DFT results

cubic TiSrO₃ (Pm3̄m, cubic), ε_[001] = +3%, uniaxial by PET-OMat-S (machine-learned potential) => volume per atom 12.5 A^3/atom; vs measured: unstrained TiSrO3 (Pm-3m): volume 11.91 Å³/atom (diffraction)